First-principles data

r2SCAN+rVV10, corrected for spin-orbit coupling run on triclinic niobium pentaiodide (NbI5) in P-1, #2 finished: computed band gap E_g = 0.59 eV; vs observed: NbI5 (phase not stated): band gap = 1.0 eV
revPBE run on cubic CeSn3 in Pm-3m, #221 finished: average volume per atom = 26.9 Å3/atom; vs observed: volume = 26.14 Å³/atom (diffraction)
B3LYP run on rock-salt thulium monotelluride, 4f electrons treated as valence finished: cell parameter a = 6.515 angstrom; vs observed: a = 6.36 Å
AM05 run on B2 cesium chloride finished: K_0 = 14 GPa; vs observed: bulk modulus = 17.1 GPa (isothermal, static compression)
LAK run on monoclinic potassium lutetium tungstate (remark: without LO-TO splitting) finished: highest Γ-point phonon frequency = 947 cm⁻¹
CAM-B3LYP run on SnGeS3 in P21/c, on the r2SCAN+rVV10 structure finished: computed band gap E_g = 4.79 eV; vs observed: band gap = 2.23 eV
revPBE run on La3Si2 in P4/mbm finished: average volume per atom = 28.5 Å3/atom
BEEF-vdW run on CsSbS2 in P21/c finished: formation energy from the elements = -0.80 eV atom⁻¹
LDA run on β-Ge3N4 in P63/m finished: average volume per atom = 12.1 Å3/atom
PET-OMATPES (a learned potential that was trained on r2SCAN), at its own relaxed structure and not DFT's run on SeO2 in P42/mbc finished: average volume per atom = 14.9 Å3/atom; vs observed: volume = 14.58 Å³/atom (139 K, diffraction)
PBEsol run on rock-salt titanium nitride finished: average volume per atom = 9.3 Å3/atom; vs observed: volume = 9.51 Å³/atom (diffraction)
MS2 run on LBO (lithium triborate) finished: computed band gap E_g = 6.91 eV; vs observed: band gap = 7.78 eV (298 K, direct)
LAK run on spinel cadmium chromium selenide finished: spin moment at the Cr site = 3.00 μB
revTPSS run on cubic cadmium indium sulfide (CdIn2S4) in Fd-3m, #227 finished: average volume per atom = 23.3 Å3/atom; vs observed: volume = 22.48 Å³/atom (diffraction)
AM05 run on rock-salt ytterbium monosulfide finished: K_0 = 69 GPa; vs observed: bulk modulus = 74 GPa
LDA run on monoclinic Pb7Bi4Se13 in C2/m, #12 finished: formation energy from the elements = -0.44 eV atom⁻¹
DD-r2SCANH with spin-orbit coupling run on orthorhombic KV2O4(IO3)3 in Ima2, #46, at the r2SCAN geometry finished: computed smallest direct band-gap energy E_g,dir = 3.43 eV
PBE+D3 run on rock-salt lanthanum monosulfide in Fm-3m, #225 (remark: without LO-TO splitting) finished: highest Γ-point phonon frequency = 267 cm⁻¹
B3LYP run on AuIn2 in Fm-3m finished: Debye temperature (Θ_D) = 147 K; vs observed: Debye temperature = 187 K
rev-vdW-DF2 run on calcite-type iron carbonate (remark: in its own antiferromagnetic order) finished: net magnetic moment μ = 0.00 Bohr magnetons per atom
rev-vdW-DF2 run on Mg3Al2Si3O12 in Ia-3d finished: formation energy from the elements = -3.01 eV atom⁻¹; vs observed: formation enthalpy = -6286.5 kJ/mol (pyrope, 298 K, assessed for consistency with phase equilibria)
PBE0 run on L12 Mn3Ir in Pm-3m, #221 finished: cell parameter a = 3.911 angstrom; vs observed: a = 3.78 Å (L12 (AuCu3 type))
rev-vdW-DF2 run on monoclinic NaCeP2Se6 in P21/c, #14 finished: formation energy from the elements = -0.74 eV atom⁻¹
PBE run on 211 MAX phase vanadium aluminum carbide finished: C33 = 322 GPa, C44 = 148 GPa, C66 = 133 GPa